DFT results

HSEsol run on Ru₂Co (P6̄m2), (112̄0) facet, d_slab = 7.9 Å finished: calculated bandgap = 0.00 eV
HISS run on Sc3As2 (Pnma), (010) surface, 3.9 Å film finished: calculated bandgap = 0.00 eV
optPBE-vdW run on Y5Sn3 (I4/mcm), (100) surface, 11.9 Å film finished: calculated bandgap = 0.00 eV
r²SCAN run on vacancy-ordered double perovskite rubidium hexabromopalladate(IV), (110) facet, d_slab = 10.9 Å finished: calculated bandgap = 0.79 eV
r²SCAN+rVV10 run on Mn₂SbVO₆ (P2₁/c) (remark: not the ground state) finished: calculated bandgap = 0.59 eV
AM05 run on NbWAl₆ (C2/m) finished: calculated bandgap = 0.00 eV
HSE06 run on Pd4Si, (101) film, about 9 Å thick finished: calculated bandgap = 0.00 eV
HSE06+D3(BJ) run on InGaSSe2 (R3m) finished: calculated bandgap = 1.44 eV
BLYP run on K₂HgGeSe₄ (I4̄2m), (100) facet, d_slab = 4.0 Å finished: calculated bandgap = 1.90 eV
r²SCANh run on ordered Sc₀.₂₅In₀.₂₅Ga₀.₂₅Al₀.₂₅N (Pm) finished: calculated bandgap = 2.91 eV
BEEF-vdW run on VSn₂S₆ (R3̄), atomically thin sheet, 2 ML finished: calculated bandgap = 0.00 eV
LDA run on ordered Hf₀.₅Zr₀.₅Cl₂Br₂ (P2) finished: calculated bandgap = 2.88 eV
HSE06 run on ordered Al₀.₅Ga₁.₅GeO₅ (Cm) finished: calculated bandgap = 4.88 eV
PBEsol run on Ti₂InN (P6₃/mmc), (101̄0) facet, d_slab = 5.3 Å finished: calculated bandgap = 0.00 eV; vs observed: bulk Ti2InN (Cr2AlC type, P63/mmc): band gap = 0 eV (a metal, no gap)
HSE06 run on Zr₂Sb (I4/mmm), (100) facet, d_slab = 4.1 Å finished: calculated bandgap = 0.00 eV
PBEsol run on MgAg₂GeS₄ (I4̄) finished: calculated bandgap = 1.12 eV
r²SCAN+rVV10 run on ScNiAl₂ (Cmcm) finished: calculated bandgap = 0.00 eV
N12 run on Mg2Si (Fm-3m), (311) surface, 17.2 Å film finished: calculated bandgap = 0.00 eV; vs observed: bulk Mg2Si (Fm-3m): band gap = 0.77 eV (extrapolated to 0 K)
HSE06 run on Nb₄SiBi₂, (100) slab, thickness: approx. 10 Å, indexing: ordered cell, substitution: V for outermost Nb finished: calculated bandgap = 0.00 eV
HSE06 run on Sr₂AlGeAs (P2₁/m) finished: calculated bandgap = 0.63 eV
HSE06 run on Nb₃Au₂ (I4/mmm), (110) facet, d_slab = 4.8 Å finished: calculated bandgap = 0.00 eV
vdW-DF-cx run on iron trialuminide (P4₂/mnm) (remark: doubtful: the gap is so narrow that the bands may be crossed or inverted) finished: calculated bandgap = 0.12 eV
r²SCAN+SOC run on TiSe (Pnma) finished: calculated bandgap = 0.00 eV
MN12-SX run on K₃RbAuBr₂Cl (Pm) finished: calculated bandgap = 3.48 eV